DFT results

When Sr2GeO4 (space group I4/mmm, tetragonal) is calculated with r2SCAN, the theoretical band gap is 3.54 eV.
We ran HSE06 on LiCuGa2O4 (space group Pc) and found that its theoretical band gap is 1.65 eV.
When Lu7MgAl7SiO24 (space group P1, triclinic) is calculated with G0W0 with spin-orbit coupling, the theoretical band gap is 8.62 eV.
We ran HSE06 with spin-orbit coupling on BiBO3 (space group R-3c, rhombohedral) and found that its theoretical band gap is 2.98 eV.
When Hf9Pd4Pt (space group P4/mmm) is calculated with r2SCAN, the theoretical band gap is 0.00 eV.
We ran HSE06 on La5Al3Ti3O18 (space group P-1, triclinic) and found that its theoretical band gap is 4.85 eV.
We ran HSE06 on β-Si3N4 (space group P63/m, hexagonal) and found that its theoretical band gap is 5.77 eV. In the lab, Si3N4 (amorphous) shows a band gap of 5.0 eV (298 K).
We ran HSE06 on La2Mo3O12 (space group C2/c) and found that its theoretical band gap is 5.26 eV. Experiment gives it a band gap of 3.6 eV (crystalline La2Mo3O12 with isolated MoO4 tetrahedra, powder, diffuse reflectance).